Simulation summary

vdW-DF-cx gives the (0 1 0) facet of Co2Pt2NiAl (C2/m, No. 12) (5.5 Å thick) (remark: doubtful: it includes the strain energy of another functional's geometry) a surface energy per unit area of 2.57 J/m².
HISS gives the (1 1 0) facet of Fe3CoPt4 (P4/mmm, No. 123) (5.7 Å thick) (remark: doubtful: it includes the strain energy of another functional's geometry) a surface energy per unit area of 1.89 J/m².
r²SCAN predicts that a neutral Nb vacancy defect (VNb) (site 2 of 3) in Nb7Pt (R-3m, No. 166) (supercell size: 32 atoms, chemical potential limit: Pt-rich) has a formation energy of 2.39 eV.
HSE12s predicts that the (010) surface of MnFeGe (Pmmn) (5.7 Å film) has a total magnetic moment per atom of 2.42 Bohr magnetons per atom.
HSE12+SOC predicts that a (010)-oriented film of OsTe2 (thickness ≈ 13 Å, Se substituted for the outermost Te) has a VBM depth below vacuum of 5.30 eV.
HSE06 gives the (0 0 1) facet of gamma-MnO2 (C2/m, No. 12) (6.0 Å thick) (remark: not the ground state) a VBM depth below vacuum of 8.42 eV.
HSE06 gives the (1 0 1) facet of YGeS (P4/nmm, No. 129) (6.9 Å thick) an E_vac − E_CBM of 4.00 eV.
MVS gives the (101) surface of CsCo2S2 (I4/mmm) (10.7 Å film) a total magnetic moment per atom of 1.00 Bohr magnetons per atom.
PET-MAD-S 1.6 (machine-learned potential) predicts that Ti2VSi2Ge (Cmmm, No. 65) has a wavenumber of the lowest-lying optical phonon at the Brillouin zone centre (negative if imaginary) of 40.29 cm-1.
LDA predicts that a Cr dopant on an Al site (CrAl) in Ti3Al (P63/mmc, No. 194) (1 in every 6 substituted) (remark: doubtful: the moment doesn't fit the electron count, so bands are partly filled on this k-mesh) has a net spin magnetic moment per cell of 1.345 Bohr magnetons and a largest on-site spin moment of 1.034 Bohr magnetons.
HSE06 gives As substituting for C (5-fold site) in rhombohedral Al4C3 (R-3m) (1 in 27) a computed largest energy gap near the Fermi level of 1.916 eV and a computed energy of the lowest unoccupied state relative to the highest occupied state of 0.000 eV. Measurements on undoped Al4C3 (R-3m) find a band gap of 2.3 eV (single crystal, optical absorption).
r²SCAN predicts that a Li dopant on a Ga site (LiGa) in InGaZnO4 (R3m, No. 160) (1 in every 7 substituted) has a net spin magnetic moment per cell of 2 Bohr magnetons and a largest on-site spin moment of 0.244 Bohr magnetons.
r²SCAN predicts that a (100) film of BaMgAu2Zn (about 9 Å thick) has an E_vac − EF of 3.32 eV.
HSE06 gives an Ag dopant on a Mg site (AgMg) in MgMnP (P4/nmm, No. 129) (1 in every 8 substituted) a DOS within ~0.4 eV of EF of 0.167 states/eV per atom, a spin polarization near the Fermi level of -86.73 %, a net spin magnetic moment per cell of 33 Bohr magnetons and a largest on-site spin moment of 4.129 Bohr magnetons.
AM05 predicts that a Hg dopant on a Ga site (HgGa) in Sc3ZnGa2 (P4/mmm, No. 123) (1 in every 8 substituted) has a DOS within ~0.4 eV of EF of 0.642 states/eV per atom.
AM05 gives CdSnSiO5 (C2/c, No. 15) a computed largest energy gap near the Fermi level of 2.442 eV and a computed energy of the lowest unoccupied state relative to the highest occupied state of 2.442 eV.
PBEsol gives a Co dopant on a Pt site (CoPt) in HfPtGe (P31m, No. 157) (1 in every 9 substituted) (remark: doubtful: the cells may differ in a second way, such as a distortion that only some of them made, so their differences needn't come from the stated change) a DOS within ~0.4 eV of EF of 0.448 states/eV per atom.
PET-OMAD-S (machine-learned potential) gives In4SnTe5 (I4/mmm, No. 139) a cell volume per atom of 29.4 Å³ per atom.
N12 gives the (3 1 1) facet of USi3 (Pm-3m, No. 221) (12.0 Å thick) (remark: doubtful: it includes the strain energy of another functional's geometry) a surface energy per unit area of 2.33 J/m².
HSE06 gives neutral Sr on the Mg site (SrMg) in BaSrMg2Si2 (P4mm, No. 99) (pure-element reservoirs, 24-atom supercell) (remark: doubtful: it includes the strain energy of another functional's geometry) a formation energy of 1.12 eV.
EAM (force field) gives Mo2PtPd6 (C2/m, No. 12) a cell volume per atom of 15.3 Å³ per atom.
PBEsol predicts that CoAg (P-3m1) has a DOS within ~0.4 eV of EF of 0.915 states/eV per atom, a spin polarization near the Fermi level of -66.02 % and a largest on-site spin moment of 1.787 Bohr magnetons.
PBEsol+DMFT predicts that Hf2VSnSe8 (P2/m, No. 10) (remark: not the ground state) has a largest persistent d-electron local moment in the paramagnet of 1.164 Bohr magnetons, a largest equal-time local magnetic moment of any d shell of 2.003 Bohr magnetons and a mass enhancement m*/m of 1.863.
r²SCAN gives a Sc dopant on a Pu site (ScPu) in PuRuB4 (Cmmm, No. 65) (1 in every 4 substituted) (remark: not the ground state) a DOS within ~0.4 eV of EF of 0.329 states/eV per atom, a spin polarization near the Fermi level of 37.13 %, a net spin magnetic moment per cell of 14.1 Bohr magnetons and a largest on-site spin moment of 4.266 Bohr magnetons.
HSE06 gives the (1 0 0) facet of Ag5Cu3 (C2/m, No. 12) (13.5 Å thick) (remark: doubtful: it includes the strain energy of another functional's geometry) a surface energy per unit area of 1.02 J/m².
PET-MAD-S 1.6 (machine-learned potential) gives the (11-20) facet of Pb2SnSeTe2 (P3m1, No. 156) (6.7 Å thick) a surface energy per unit area of 0.44 J/m².
r2SCAN+D3(BJ) predicts that a neutral O interstitial defect (O_{i}) in V6RhCu (Pm-3, No. 200) (pure-element reservoirs, 32-atom supercell) (remark: doubtful: it includes the strain energy of another functional's geometry) has a formation energy of -1.79 eV.
MACE-MPA-0 (machine-learned potential) gives SrAuBi2 (P4/nmm, No. 129) a cell volume per atom of 29.8 Å³ per atom.
PBEsol predicts that the (0 1 0) facet of Ir5RhAl6 (Cmmm, No. 65) (12.7 Å thick) has an E_vac − EF of 5.11 eV.
rMS-RPBEl gives a Lu dopant on a La site (LuLa) in LaY2AlO6 (Pmn21, No. 31) (1 in every 4 substituted) (remark: doubtful: it includes the strain energy of another functional's geometry) a substitution energy of -0.27 eV.
r²SCAN gives the (1 0 0) facet of TiAuAl (I4mm, No. 107) (8.8 Å thick) a surface energy per unit area of 1.82 J/m².
HSE06 gives the (0 0 1) facet of CoGa2Al6 (Immm, No. 71) (6.2 Å thick) an E_vac − EF of 4.43 eV.